Simulation summary

* WS₂ (tungsten disulphide) (P6₃/mmc), (0001) biaxial strain, ε = +2%: vdW-DF-cx volume 18 Å³/atom; vs experiment: unstrained WS2 (P63/mmc): volume = 17.68 Å³/atom (diffraction)
* SrZrRu2Si2 (P4mm): GGA-PBE energy of formation -0.6 eV/atom
* HfWO₅ (Pmn2₁), (100) biaxial strain, ε = -1%: MACE-MPA-0 (machine-learned potential) volume 15 Å³/atom
* In₂Ga₄P₅As (Cm), under uniaxial strain of -2.4% in the [100] direction: GGA-PBEsol lattice constant a 20.12 Å, lattice constant b 3.986 Å, lattice constant c 6.557 Å, density 4.663 g/cm³, mean distance to the nearest neighbour 2.383 Å, shortest distance from Ga to its first shell of neighbours 2.305 Å
* PtTe2 (P-3m1), +2% biaxial strain in the (10-10) plane, other dimensions held: PBE+D3(BJ) (remark: without LO-TO splitting) top optical phonon 165 cm-1
* ZnWO₄ (zinc tungstate), atomically thin sheet, in-plane ε_xx = ε_yy = -1%: DFT-LDA calculated band gap 3.5 eV
* Ba₂TiSnO₆ (P4/mmm), under uniaxial strain of +4.5% in the [110] direction: rigid-ion Morse (force field) energy relative to the unstrained cell 18.29 meV/atom, uniaxial stress, positive in tension 9.453 GPa
* SnSi₂CGe₂ (P3m1), +2% (0001) biaxial strain, out-of-plane dimension fixed: r²SCAN+SOC energy relative to the unstrained cell 11.04 meV/atom, mean in-plane stress, positive in tension 4.343 GPa
* Sc₄InAlN₆ (C2/m), under uniaxial strain of +2% in the [001] direction: PET-OMat-S (machine-learned potential) volume 11 Å³/atom
* ordered MoS₀.₇₅Se₁.₂₅ (Pm), under uniaxial strain of +1% in the [100] direction: PET-OMAD-S+D3(BJ) (machine-learned potential) energy relative to the unstrained cell 1.018 meV/atom, uniaxial stress, positive in tension 1.823 GPa
* CoNiO₂ (P2/m): PET-OMat-S (machine-learned potential) (remark: doubtful) volume 10 Å³/atom
* HgZn₂SeTe₂ (Imm2): PET-MAD-S 1.6+D3(BJ) (machine-learned potential) volume 28 Å³/atom
* CaZnC2O6 (R-3): DFT-LDA mean electronic relative permittivity 3.146, long-wavelength refractive index (mean over directions) 1.774, birefringence (extraordinary less ordinary index) -0.225; vs experiment: refractive index = 1.75 (minrecordite, at 589 nm, in the basal plane)
* ordered Ge₀.₅Sn₂.₅N₄ (Pm): GGA-PBEsol density 5.911 g/cm³, mean distance to the nearest neighbour 1.978 Å, lattice constant a 8.563 Å, lattice constant b 3.370 Å, lattice constant c 8.679 Å, β of the conventional cell 119.2 °
* Ca2TiSnO6 (Pmm2): GGA-PBE calculated smallest direct gap 3.232 eV
* NiAs-type SnCu (P63/mmc), +0.5% uniaxial strain along [0001]: r²SCAN lattice constant a 4.139 Å, lattice constant c 5.029 Å, density 8.113 g/cm³, mean distance to the nearest neighbour 2.607 Å, shortest distance from Cu to its first shell of neighbours 2.515 Å, longest distance from Cu to its first shell of neighbours 2.700 Å; vs experiment: unstrained SnCu (NiAs type, P63/mmc): a = 4.198, c = 5.096 Å (298 K)
* SrMg2SnH8 (P-3m1): optB88-vdW calculated band gap 1.2 eV
* cubic perovskite BaMoO3 (Pm-3m), at 6 GPa: GGA-PBE density of states within about 0.2 eV of the Fermi level 0.383 states/eV per atom
* TaNbCN (P63mc), -0.8% biaxial strain in the (0001) plane: LAK calculated band gap 0.0 eV
* LaAu₂Si₂ (I4/mmm): r²SCAN volume 20 Å³/atom; vs experiment: volume = 19.15 Å³/atom (diffraction)
* ordered Zr₀.₅Ti₀.₅N (P4/mmm): DFT-LDA energy of formation -2.1 eV/atom
* Hf3GeO8 (Amm2): GGA-PBE volume 11 Å³/atom
* TiVSi₄ (Amm2), under uniaxial strain of +3% in the [001] direction: GGA-PBE longest distance from Si to its first shell of neighbours 3.108 Å, mean transverse strain -0.571 %
* In₃Ga₂AlN₆ (P3m1), under uniaxial strain of +3% in the [11-20] direction: GGA-PBEsol mean transverse strain -0.850 %
* TlGaSSe, sheet: HSEsol (remark: doubtful) electron affinity 3.9 eV
* VPtNi (Imm2), (010) biaxial strain, ε = -1.2%: GGA-PBE longest distance from Ni to its first shell of neighbours 2.695 Å, strain normal to the (010) plane 1.595 %
* ordered FeSe₀.₂₅Te₀.₇₅ (P4mm): optB88-vdW net moment 1.0 μB/atom
* ordered AlTe₀.₅Se₀.₅ (P-6m2), +4.5% shear deformation between [11-20] and [0001]: HSE calculated band gap 1.4 eV
* Fe₂CoNiB₄ (Pm), (001) biaxial strain, ε = +2%: GGA-PBE longest distance from Fe to its first shell of neighbours 2.202 Å, strain normal to the (001) plane -2.495 %
* LiInTe2 (P3m1), +2.25% biaxial strain in the (0001) plane, other dimensions held: GGA-PBEsol calculated band gap 0.0 eV; vs experiment: unstrained LiInTe2 (tetragonal, I-42d): band gap = 1.5 eV (direct)
* Al₄Te₂SeS (P3m1), (0001) biaxial strain, ε = +3%: r²SCAN+D4 volume 28 Å³/atom
* Pt₂Si₃ (P6₃/mmc), (0001) biaxial strain, ε = -0.8%: GGA-PBE density of states within about 0.2 eV of the Fermi level 0.307 states/eV per atom, energy relative to the unstrained cell 2.113 meV/atom, mean in-plane stress, positive in tension -2.603 GPa